How well do first-principles methods describe NH4B11O16(OH)2 (C2/c)?

Volume
- calculated, r²SCAN+rVV10: 9.95 Å³/atom
- expt.: 10.35 Å³/atom (296 K, diffraction)